Calculated properties

Task: estimate the PBEsol result for SnGe (F-43m).
Answer: ρ 5.554 g/cm3, mean nearest-neighbour distance 2.648 Å, unit-cell edge length a 6.116 Å and average distance from the Sn site to its 4 nearest neighbors 2.648 Å

Q: What does PBEsol give for orthorhombic Zr2SrBaO6 (Pmm2, No. 25) (-1% uniaxial strain along [100]) (remark: doubtful)?
A: The orientationally averaged effective hole mass (harmonic average) is 1.431 m₀.

Q: What does PET-MAD-S 1.6 (machine-learned potential) give for hexagonal MoW3S8 (P-6m2, No. 187) (remark: doubtful: it includes the strain energy of another functional's geometry)?
A: The formation enthalpy is -0.94 eV atom⁻¹.

In the lab, CdTe (F-43m) shows a band gap of 1.49 eV (300 K).
Task: estimate the GW (G₀W₀@PBEsol) result for sphalerite-type cadmium telluride.
Answer: calculated direct gap E_g,dir 1.380 eV

Q: What does revTPSS give for rock-salt titanium nitride (+2.25% biaxial strain in the (001) plane)?
A: The density of electronic states g(E) within roughly 0.2 eV on either side of the Fermi level is 0.436 states/eV per atom, the ⟨v_F⟩ is 6.906 10⁵ m/s, the energy difference ΔE with respect to the unstrained lattice is 17.31 meV per atom and the mean in-plane stress σ_∥ (positive = tensile) is 13.84 GPa.

When MgO (rocksalt, Fm-3m) at ambient pressure is measured, the highest zone-centre phonon is 401 cm⁻¹ (powder, IR absorption).
Task: estimate the r2SCAN result for MgO (Fm-3m) (at 5 GPa) (remark: without LO-TO splitting).
Answer: highest optical phonon frequency at Γ 426 cm⁻¹

Q: What does r²SCAN+D3(BJ) give for K2NaCl3 (P-3m1) (-2.4% biaxial strain in the (0001) plane)?
A: The calculated band gap is 5.95 eV.

Q: What does r2SCAN give for orthorhombic PZT 50/50 (Pmm2, No. 25) (-1% biaxial strain in the (001) plane)?
A: The lowest zone-center optical phonon frequency (negative if imaginary) is 47.61 cm⁻¹.

Q: What does PET-MAD-S 1.6 (machine-learned potential) give for tetragonal HfSi5N8 (I-4, No. 82) (-0.8% uniaxial strain along [001])?
A: The cell volume per atom is 10.4 Å³/atom.

Q: What does r2SCAN give for monoclinic CrMoSb4 (P2/m, No. 10) (-1.5% biaxial strain in the (001) plane)?
A: The calculated band gap is 0.00 eV.

Q: What does LDA give for orthorhombic Ni6PtFe (Pmm2, No. 25) (+1.5% biaxial strain in the (001) plane, other dimensions held)?
A: The density of electronic states g(E) within roughly 0.2 eV on either side of the Fermi level is 1.314 states/eV per atom, the degree of spin polarisation around E_F is -69.55 % and the largest single-site spin moment (m_max) is 2.901 μB.

Q: What does PBEsol give for cubic YAgCs2Cl6 (Fm-3m, No. 225) (-2% biaxial strain in the (001) plane)?
A: The ρ is 3.880 g/cm3, the mean nearest-neighbour distance is 2.806 Å, the shortest Cl–X distance (X in the first shell) is 2.583 Å, the largest Cl–ligand distance in the first coordination shell is 2.779 Å and the strain component in the direction normal to (001) is 2.032 %.

Q: What does r2SCAN give for hexagonal SnMgSeTe (P-6m2, No. 187) (at 1.5 GPa)?
A: The density of electronic states g(E) within roughly 0.2 eV on either side of the Fermi level is 0.502 states/eV per atom.

Q: What does PBEsol give for monoclinic AgInO (C2/c, No. 15)?
A: The ρ is 6.976 g/cm3, the mean nearest-neighbour distance is 2.156 Å, the unit-cell edge length a is 6.244 Å, the b-axis length is 7.827 Å, the unit cell dimension c is 9.305 Å and the β (conventional cell) is 91.81 deg.

Task: estimate the PBE result for HfSi (Cmmm).
Answer: lowest zone-center optical phonon frequency (negative if imaginary) 98.56 cm⁻¹

Q: What does HSE06@PBE give for monoclinic AgH4GaO4 (P2/m, No. 10) (at 1 GPa)?
A: The calculated band gap is 2.67 eV.

Q: What does revPBE give for monoclinic Sn2AlAgNa4 (C2/m, No. 12)?
A: The cell volume per atom is 28.1 Å³/atom.

Q: What does LDA (VWN) give for Mo2SSe2Te (P3m1) (+1.5% biaxial strain in the (0001) plane)?
A: The calculated direct gap E_g,dir is 1.289 eV.

Task: estimate the LDA result for Pb4SSeTe2 (P2/m) (+5.4% shear strain between [100] and [010]).
Answer: energy difference ΔE with respect to the unstrained lattice 9.097 meV per atom and τ 1.873 GPa

Task: estimate the PBEsol result for Ga5AlAs6 (P3m1).
Answer: calculated band gap 0.53 eV

Task: estimate the PET-OMat-S (machine-learned potential) result for a sheet of CdZnCl4 (remark: without LO-TO splitting).
Answer: highest optical phonon frequency at Γ 239 cm⁻¹

Q: What does PBE give for tetragonal NbTa3O10 (P4mm, No. 99)?
A: The calculated direct gap E_g,dir is 1.309 eV.

Q: What does PBE give for LuZrPtAu3 (Cm) (at 8 GPa)?
A: The unit-cell edge length a is 9.417 Å, the b-axis length is 3.528 Å, the unit cell dimension c is 7.118 Å, the ρ is 15.92 g/cm3, the mean nearest-neighbour distance is 2.833 Å and the shortest Pt–X distance (X in the first shell) is 2.763 Å.

Task: estimate the SevenNet-0+D3(BJ) (machine-learned potential) result for tetragonal Al2AsSb (P-4m2, No. 115).
Answer: cell volume per atom 25.6 Å³/atom

Task: estimate the PBE+U result for Sr3MnO4F (Cc).
Answer: largest single-site spin moment (m_max) 3.710 μB

Q: What does PBE give for C54 TiSi2 (Fddd) (+2.4% biaxial strain in the (001) plane, other dimensions held)?
A: The density of electronic states g(E) within roughly 0.2 eV on either side of the Fermi level is 0.378 states/eV per atom, the energy difference ΔE with respect to the unstrained lattice is 15.72 meV per atom and the mean in-plane stress σ_∥ (positive = tensile) is 6.885 GPa.

Q: What does PBEsol give for Pb5S2Se3 (R-3m)?
A: The cell volume per atom is 27.8 Å³/atom.

Q: What does HSE06 give for ZnMgFeH6 (F-43m)?
A: The calculated direct gap E_g,dir is 3.983 eV.

Q: What does PET-OMat-S (machine-learned potential) give for tetragonal SnPb4Se5 (I4/mmm, No. 139)?
A: The cell volume per atom is 29.6 Å³/atom.

Q: What does PBE give for monoclinic Ge2SnN4 (Pm, No. 6)?
A: The calculated band gap is 1.13 eV.

Q: What does PET-OMAD-S (machine-learned potential) give for trigonal Au5Ag9 (P3m1, No. 156)?
A: The lowest zone-center optical phonon frequency (negative if imaginary) is 14.71 cm⁻¹.

Q: What does AM05 give for tetragonal PtBe12 (I4/mmm, No. 139) (+0.75% uniaxial strain along [001])?
A: The density of electronic states g(E) within roughly 0.4 eV on either side of the Fermi level is 0.149 states/eV per atom, the energy difference ΔE with respect to the unstrained lattice is 0.463 meV per atom and the tension-positive uniaxial stress is 2.390 GPa.